DFT results

KAgAlF5 (Pmmm, #47) was studied in HSE06@PBE, where its calculated band gap equals 5.27 eV.
CdHgS2 (P3m1) was studied in HSE06@PBE, where its calculated band gap equals 1.03 eV.
The (100) surface of NaYBi (I4/mmm) (9.0 Å film) was studied in DFT (PBE), where its calculated band gap equals 0.00 eV.
Within DFT (PBE), the (11-20) surface plane of HfTaNb2N4 (P3m1, #156) (6.0-Å-thick slab) is found to have a calculated band gap of 0.00 eV.
Within GLLB-SC, a nanosheet of BiSb3Se2Te4 is found to have a calculated band gap of 1.26 eV.
A (110)-oriented film of MnRh (≈8 Å thick, Mn → Re substitution at the outermost Mn sites) was studied in DFT (PBEsol), where its calculated band gap equals 0.00 eV.
Within DFT (PBEsol), Se3S5 (I4/mmm, #139) is found to have a calculated band gap of 0.00 eV.
Within HSE06@PBE, a nanosheet of AgBP2S6 (C2, #5) (layer count 2) is found to have a calculated band gap of 2.20 eV.
A (100)-oriented film of HgIn2 (≈9 Å thick, Hg → Zn substitution at the outermost Hg sites) was studied in DFT (PBEsol), where its calculated band gap equals 0.00 eV.
When bulk ZrO2 (tetragonal, P42/nmc) is measured, the band gap is 5.8 eV. The (100) surface of ZrO2 (P42/nmc) (3.6 Å film) was studied in DFT (PBEsol), where its calculated band gap equals 3.55 eV.
As measured, WSSe (R3m) has an optical gap of 1.84 eV (film, 1 layer, photoluminescence band centre). Within HSE06 hybrid DFT, a nanosheet of WSSe (R3m, #160) (layer count 2) is found to have a calculated band gap of 1.62 eV.
Within HSE06@PBE, the (110) surface plane of Ba2AgSb (Fm-3m, #225) (11.6-Å-thick slab) is found to have a calculated band gap of 0.45 eV.